{"compound": "Tl3BiBr6", "space_group": "P21/c", "method": "r2SCAN+rVV10", "V/N [Å^3/atom]": 34.8}
{"compound": "Mg12Ba2Si7", "space_group": "P-6", "method": "r2SCAN", "V/N [Å^3/atom]": 21.9}
{"compound": "Dy4Te3S4", "space_group": "C2/m", "method": "r2SCAN+rVV10", "V/N [Å^3/atom]": 27.2}
{"compound": "hetaerolite (Mn2ZnO4)", "method": "r2SCAN+U", "V/N [Å^3/atom]": 10.8, "measured": "volume = 10.80 Å³/atom (diffraction)"}
{"compound": "Sn2Au5Sr2", "space_group": "C2/m", "method": "r2SCAN", "V/N [Å^3/atom]": 25.4}
{"compound": "Pt8NiW2", "space_group": "C2/m", "method": "r2SCAN", "V/N [Å^3/atom]": 15.0}
{"compound": "C18H12CuS12", "space_group": "P-1", "method": "r2SCAN+rVV10", "V/N [Å^3/atom]": 12.4, "measured": "volume = 12.90 Å³/atom (293 K, diffraction)"}
{"compound": "CaMgIrGe2", "space_group": "I-4m2", "method": "r2SCAN", "V/N [Å^3/atom]": 18.9}
{"compound": "FeH2I5", "space_group": "P21/m", "method": "r2SCAN+U+rVV10", "V/N [Å^3/atom]": 35.6}
{"compound": "SnCu2", "space_group": "P4/nmm", "method": "r2SCAN", "V/N [Å^3/atom]": 15.7}
{"compound": "TcHg2Cl8", "space_group": "C2/m", "method": "r2SCAN+rVV10", "V/N [Å^3/atom]": 26.3}
{"compound": "CrCoKF6", "space_group": "P-1", "method": "r2SCAN+U", "V/N [Å^3/atom]": 15.3}
{"compound": "TiZrCS", "space_group": "P63mc", "method": "r2SCAN", "V/N [Å^3/atom]": 14.0}
{"compound": "Al3CuIr2Hf3", "space_group": "P-62m", "method": "r2SCAN", "V/N [Å^3/atom]": 16.7}
{"compound": "Ni3OF5", "space_group": "P2/m", "method": "r2SCAN+U", "V/N [Å^3/atom]": 11.0}
{"compound": "CdHgSe2", "space_group": "I-42d", "method": "r2SCAN+rVV10", "V/N [Å^3/atom]": 28.7}